Computed values

With PET-OMat-S (machine-learned potential), we obtain for Fe6InGe (P4/mmm) a volume of 12.9 Å³ per atom.
With r²SCAN, we obtain for ordered Mg0.25Cd0.75Se (C2/m) (uniaxial strain ∥ [100]: +2%) a volume of 22.6 Å³ per atom.
With HSE06, we obtain for CuAuAl2Se4 (I-4) (at 1 GPa) a volume of 22.7 Å³ per atom.
Calculations on Co2Rh3Al3 (P4/mmm) with PET-OMat-S (machine-learned potential) yield a volume of 13.0 Å³ per atom.
Calculations on InGa4P4Sb (Cm) with PBEsol yield a volume of 22.6 Å³ per atom.
Calculations on Ti3TaC3 (Cmcm) ((010) biaxial strain, ε = -0.8%) with PET-MAD-S 1.6 (machine-learned potential) yield a volume of 11.5 Å³ per atom.
With r²SCAN, we obtain for PbHg4S5 (P3m1) a volume of 27.8 Å³ per atom.
With PET-OMat-S (machine-learned potential), we obtain for BaSc2Te4O12 (P-1) a volume of 17.7 Å³ per atom.
With rVV10, we obtain for Fe2Sb3 (R-3c) (+0.75% biaxial strain in the (0001) plane) (remark: doubtful) a volume of 20.4 Å³ per atom.
Calculations on indium bismuthide (InBi) (P42/mnm) with HSE06 yield a volume of 40.6 Å³ per atom. Experimentally, InBi (P4/nmm) has a volume of 29.88 Å³/atom (diffraction).
Calculations on Ti3Sn (Pm-3m) ((001) biaxial strain, ε = +0.8%) with r2SCAN+SOC yield a volume of 18.0 Å³ per atom.
Calculations on CoCu (P-3m1) (at 15 GPa) with EAM (force field) yield a volume of 10.6 Å³ per atom.